1. CaAg₆F₈ [R-3, no. 148], conduction-band electrons: HSE06 + spin-orbit coupling thermoelectric power (TEP) at 300 K with doping of 1e+18 per cubic centimetre -416 μV/K, thermoelectric power (TEP) at 300 K with doping of 1e+19 per cubic centimetre -225 μV/K, thermoelectric power (TEP) at 300 K with doping of 1e+20 per cubic centimetre -75 μV/K
2. orthorhombic Li₂NiO₂, temperature: 600 K: r²SCAN+U percentage ratio of third-order to harmonic forces under classical thermal sampling 24, four-phonon scattering as a percentage of all scattering of heat-carrying phonons 12, off-diagonal contribution to lattice thermal conductivity in percent 3
3. low clinoenstatite magnesium metasilicate: r2SCAN meta-GGA average linear thermal expansion coefficient at 300 K 8.5 10⁻⁶/K, linear thermal expansivity α averaged over the range 300–1000 K 10.3 10⁻⁶/K, α_L (full QHA, 300 K) 9.0 10⁻⁶/K, thermodynamic Gruneisen parameter (300 K) 1.05, thermal pressure coefficient γ_V at 300 K 2.7 MPa/K, zero-point volume expansion 0.92 % of volume [experiment: linear thermal expansion coefficient 9.97 10⁻⁶/K (293 to 1094 K, powder X-ray diffraction); MgSiO3 (orthorhombic): Grüneisen parameter 0.926 (298 K, from measured expansion, bulk modulus and heat capacity)]
4. ScSeS [P-1], at 300 K: r2SCAN meta-GGA median mean free path of heat-carrying phonons 13 nm, median speed of heat-carrying phonons 2.4 km s⁻¹, median τ_ph (heat carriers) 5.1 ps
5. Mg₂HfO₄ [C2/m, no. 12], temperature: 300 K: r2SCAN meta-GGA wavenumber below which vibrational modes carry 50% of the heat current 57 1/cm, wavenumber below which vibrational modes carry 90% of the heat current 256 1/cm
6. La₃MnGa₅O₁₄ [P321, no. 150], temperature: 300 K: r²SCAN+U lattice thermal conductivity along the a axis within a single 100 nm grain 1.2 W m-1 K-1, b-axis κ_ph within one 100 nm crystallite 1.2 W m-1 K-1, lattice contribution to the thermal conductivity along c within one grain of size 100 nm 1.9 W m-1 K-1
7. LiSi₂N₃ [Cmc2₁, no. 36], holes: r²SCAN + spin-orbit coupling maximum S²σ/τ at 300 K 20 ×10¹⁰ W/(m K² s), maximum S²σ/τ at 600 K 44 ×10¹⁰ W/(m K² s), maximum S²σ/τ at 900 K 61 ×10¹⁰ W/(m K² s)
8. Sr₃InAlO₆ [R-3c, no. 167]: r2SCAN meta-GGA high-frequency dielectric constant ε_∞ 3.69, ionic dielectric constant 9.14, refractive index 1.92, birefringence magnitude 0.076, below-bandgap Fresnel reflectance 0.099, electronic polarizability 16.8 Å³ per formula unit